First-principles data

- enargite-type Cu3SbS4, neutral Cu vacancy (VCu), μ_Cu at the Cu-rich limit: r2SCAN meta-GGA energy of formation 0.6 eV
- Y15WPt16P16 (space group Fmm2), no spin: r2SCAN meta-GGA formation energy -1.4 eV per atom
- Mg-Ti-Ir compound Mg2TiIr3 (space group Cmmm): RPBE RPBE-calculated carbon adsorption energy ΔE_C* 1.21 eV
- FeNbTe2 (space group P21/c), (100) surface: r²SCAN+rVV10 work function Φ 4.5 eV
- TaNbSe (space group P4/nmm): r²SCAN+D4 bulk elastic modulus 77 GPa
- trigonal Mg3Bi2: HSE06 hybrid DFT calculated bandgap energy 0.2 eV; vs measured: Mg3Bi2 (amorphous): band gap = 0.15 eV (film)
- Fe-Al compound Fe2Al (space group C2/m): r2SCAN meta-GGA calculated bandgap energy 0.0 eV
- magnesium mercury telluride (MgHg2Te3) (space group Cc), (0 1 0) face: r2SCAN meta-GGA (remark: on (010), C next to Mg, H to Te) r2SCAN E_act for CH4_ads dissociation 2.22 eV, dissociative adsorption barrier of gas-phase CH4 (r2SCAN) 2.08 eV, r2SCAN dissociative adsorption energy of CH4 (adjacent fragments) 1.79 eV, CH4 dissociation TS energy (r2SCAN) 2.08 eV
- FeSi-type CoSi, S interstitial defect (S_i): r2SCAN meta-GGA (remark: with the framework broken) interstitial sulfur binding energy -6.61 eV
- gadolinium yttrium oxide (Gd3YO6) (space group R-3), (21-34) face: band alignment (HSE06, as a correction to r²SCAN) (remark: about 0.3 eV more on a face of like energy) HSE06 conduction band offset relative to InP 3.90 eV
- Ru-Fe-Sn compound Ru2FeSn (space group Fm-3m): r²SCAN+rVV10 maximum atomic magnetic moment μ_max 3.34 μB, spontaneous magnetization 0.86 T, abs((N_↑ − N_↓)/(N_↑ + N_↓)) at E_F 11 %, E(lowest non-FM order) − E(FM) 135 meV per magnetic atom; vs measured: ordered moment = 3.16 μB (for Fe, at 15 K, by neutron diffraction, on a powder), saturation moment per atom = 0.825 μB (Heusler, 77 K, in a field of 7 kOe)
- CuSbSe (space group Pnma): r²SCANh formation energy -0.2 eV per atom
- scandium tungsten nitride (ScWN3) (space group R3c), neutral N vacancy (VN): r2SCAN meta-GGA vacancy-induced Δμ_tot 0.00 μB
- B13C2 (space group R-3m): r2SCAN meta-GGA bulk elastic modulus 229 GPa; vs measured: bulk modulus = 222 GPa (trigonal boron carbide, ordered, single crystal, 293 K, single-crystal XRD in diamond anvil cell)
- barium lanthanum oxide (Ba3La4O9) (space group R3), substitutional Pb impurity at the O site (PbO): r²SCAN, against HSE06's band edges defect donor level below the conduction band edge 1.66 eV, acceptor level above the VBM 3.25 eV, deepest defect level measured from the nearest band edge 2.10 eV, defect PL peak position 1.05 eV, classical capture barrier 0.22 eV
- Cu8CrSn3Se4S8 (space group Cm): r2SCAN meta-GGA formation energy -0.4 eV per atom